Calculated properties

DFT (r2SCAN) gives CdZnSe₂ [Pmn2₁, no. 31] a unit cell dimension a of 4.144 Å, a cell parameter along the b axis of 7.291 Å, a lattice constant c of 6.784 Å, a density ρ of 5.440 g/cm^3 and a ⟨d_NN⟩ of 2.501 Å. DFT (r2SCAN) gives CuGaBr₄ [I4̄, no. 82] (remark: doubtful: two programs disagree under PBEsol) a unit cell dimension a of 5.796 Å. r²SCAN+D3(BJ) gives Zr₃S₂Se₄ [P3̄m1, no. 164] a unit cell dimension a of 3.749 Å, a lattice constant c of 18.19 Å, a density ρ of 4.904 g/cm^3, a ⟨d_NN⟩ of 2.647 Å, a minimum first-shell distance around S of 2.580 Å and a longest S bond length in the first coordination shell of 2.580 Å. DFT (r2SCAN) gives Ga₃In₂As₄Sb [Imm2, no. 44] a unit cell dimension a of 4.184 Å, a cell parameter along the b axis of 4.198 Å, a lattice constant c of 29.82 Å, a density ρ of 5.456 g/cm^3 and a ⟨d_NN⟩ of 2.546 Å. DFT (r2SCAN) predicts that AgBSe₂ [Cc, no. 9] (P = 2 GPa) has a unit cell dimension a of 4.263 Å, a cell parameter along the b axis of 14.94 Å, a lattice constant c of 5.917 Å, a density ρ of 5.424 g/cm^3, a ⟨d_NN⟩ of 2.098 Å and a minimum first-shell distance around Ag of 2.619 Å. DFT (r2SCAN) gives CdIn₂SnO₆ [R3, no. 146] (-1.5% uniaxial strain parallel to [11̄00]) a unit cell dimension a of 5.463 Å, a lattice constant c of 14.69 Å, a density ρ of 7.228 g/cm^3, a ⟨d_NN⟩ of 2.098 Å, a minimum first-shell distance around Cd of 2.198 Å and a longest Cd bond length in the first coordination shell of 2.490 Å. Measurements on unstrained CoGe (Ni3Sn4 type, C2/m) find a density of 8.24 g/cm³ (pycnometric). DFT (r2SCAN) predicts that cobalt monogermanide (CoGe) [Pnma, no. 62] (biaxial ε_∥ = -2%, (010) plane) has a unit cell dimension a of 5.247 Å, a cell parameter along the b axis of 3.267 Å, a lattice constant c of 5.972 Å, a density ρ of 8.536 g/cm^3, a ⟨d_NN⟩ of 2.317 Å and a minimum first-shell distance around Co of 2.317 Å. DFT (r2SCAN) gives Mg₂RuIn [Imm2, no. 44] a unit cell dimension a of 3.537 Å, a cell parameter along the b axis of 4.420 Å, a lattice constant c of 8.962 Å, a density ρ of 6.269 g/cm^3 and a ⟨d_NN⟩ of 2.772 Å. DFT (r2SCAN) gives La₄Mg₃Ga [R3̄m, no. 166] (+3% uniaxial strain parallel to [11̄00]) a unit cell dimension a of 5.645 Å, a lattice constant c of 27.12 Å, a density ρ of 4.751 g/cm^3, a ⟨d_NN⟩ of 3.310 Å, a minimum first-shell distance around Mg of 3.313 Å and a longest Mg bond length in the first coordination shell of 4.113 Å. hybrid DFT (HSE06) predicts that HfZr2C3 [P3m1] (-0.8% biaxial strain in the (0001) plane) has a unit cell dimension a of 3.549 Å, a lattice constant c of 8.829 Å, a density ρ of 6.846 g/cm^3, a ⟨d_NN⟩ of 2.181 Å, a minimum first-shell distance around C of 2.177 Å and a longest C bond length in the first coordination shell of 2.200 Å. r²SCAN+D3(BJ) predicts that HfZrSe₂Te₂ [P3̄m1, no. 164] (biaxial ε_∥ = -1%, (0001) plane) has a unit cell dimension a of 3.806 Å, a lattice constant c of 13.13 Å, a density ρ of 6.880 g/cm^3, a ⟨d_NN⟩ of 2.777 Å, a minimum first-shell distance around Hf of 2.681 Å and a longest Hf bond length in the first coordination shell of 2.681 Å. DFT (r2SCAN) predicts that In₅P₃AsSb [Cm, no. 8] (biaxial ε_∥ = +2.25%, (001) plane) has a unit cell dimension a of 14.55 Å, a cell parameter along the b axis of 4.392 Å, a lattice constant c of 10.50 Å, a density ρ of 5.002 g/cm^3, a ⟨d_NN⟩ of 2.614 Å and a minimum first-shell distance around In of 2.571 Å. Experimentally, Al2O3 (χ, P63/mmc) at ambient pressure has a = 5.63 Å and a density of 3.35 g/cm³. DFT (r2SCAN) gives aluminum oxide (Al₂O₃) [P6₃/mmc, no. 194] (P = 8 GPa) a unit cell dimension a of 2.978 Å, a lattice constant c of 11.37 Å, a density ρ of 3.877 g/cm^3, a ⟨d_NN⟩ of 1.844 Å, a minimum first-shell distance around Al of 1.720 Å and a longest Al bond length in the first coordination shell of 1.955 Å. DFT (r2SCAN) predicts that LaCu₄In [Cmmm, no. 65] has a unit cell dimension a of 5.189 Å, a cell parameter along the b axis of 9.448 Å, a lattice constant c of 4.258 Å, a density ρ of 8.080 g/cm^3 and a ⟨d_NN⟩ of 2.646 Å. DFT (r2SCAN) predicts that ScGa₂AlN₄ [P4̄2m, no. 111] has a unit cell dimension a of 4.590 Å, a lattice constant c of 4.525 Å, a density ρ of 4.658 g/cm^3, a ⟨d_NN⟩ of 1.943 Å, a minimum first-shell distance around Al of 1.907 Å and a longest Al bond length in the first coordination shell of 1.907 Å. In experiments on MnN (I4/mmm), a = 2.994, c = 4.175 Å (synchrotron powder X-ray diffraction). DFT-PBEsol gives manganese mononitride (MnN) [I4/mmm, no. 139] a unit cell dimension a of 2.901 Å, a lattice constant c of 4.039 Å, a density ρ of 6.734 g/cm^3 and a ⟨d_NN⟩ of 2.019 Å. DFT (r2SCAN) predicts that In₂Al₃P₂As₃ [R3m, no. 160] has a unit cell dimension a of 4.074 Å, a lattice constant c of 50.05 Å, a density ρ of 4.137 g/cm^3 and a ⟨d_NN⟩ of 2.461 Å. Experimentally, Sr2SiO4 (phase not stated) has a density of 4.5 g/cm³. DFT (r2SCAN) predicts that Sr2SiO4 [Fddd] has a unit cell dimension a of 6.404 Å, a cell parameter along the b axis of 10.19 Å, a lattice constant c of 12.96 Å, a density ρ of 4.200 g/cm^3 and a ⟨d_NN⟩ of 1.882 Å. DFT (r2SCAN) predicts that Cd8S6SeTe [R3m] (+2% uniaxial strain along [0001]) has a unit cell dimension a of 4.210 Å, a lattice constant c of 84.81 Å, a density ρ of 4.968 g/cm^3, a ⟨d_NN⟩ of 2.585 Å, a minimum first-shell distance around Se of 2.636 Å and a longest Se bond length in the first coordination shell of 2.646 Å. DFT (r2SCAN) predicts that GeSiO₄ [Cmmm, no. 65] (P = 8 GPa) has a unit cell dimension a of 5.985 Å, a cell parameter along the b axis of 6.044 Å, a lattice constant c of 2.760 Å, a density ρ of 5.478 g/cm^3, a ⟨d_NN⟩ of 1.787 Å and a minimum first-shell distance around Ge of 1.844 Å. DFT (r2SCAN) gives V3W2 [Fmmm] a unit cell dimension a of 4.330 Å, a cell parameter along the b axis of 4.337 Å, a lattice constant c of 15.13 Å, a density ρ of 12.17 g/cm^3, a ⟨d_NN⟩ of 2.636 Å and a mean W–neighbor distance (8 nearest neighbors) of 2.646 Å. r²SCAN+rVV10 gives PbClBr [P3m1, no. 156] a unit cell dimension a of 4.372 Å, a lattice constant c of 5.959 Å, a density ρ of 5.431 g/cm^3, a ⟨d_NN⟩ of 2.954 Å and a mean Br–neighbor distance (3 nearest neighbors) of 3.040 Å. r²SCAN+D3(BJ) gives Zr₃S₃SeTe₂ [Cm, no. 8] a unit cell dimension a of 6.392 Å, a cell parameter along the b axis of 11.06 Å, a lattice constant c of 6.960 Å, a density ρ of 4.925 g/cm^3, a ⟨d_NN⟩ of 2.654 Å and a β angle of the conventional unit cell of 105.1 degrees. DFT (r2SCAN) gives Hg3ZnTe4 [Pm] (-1.2% uniaxial strain along [100]) a unit cell dimension a of 7.410 Å, a cell parameter along the b axis of 4.563 Å, a lattice constant c of 7.922 Å, a density ρ of 7.300 g/cm^3, a ⟨d_NN⟩ of 2.744 Å and a minimum first-shell distance around Te of 2.653 Å.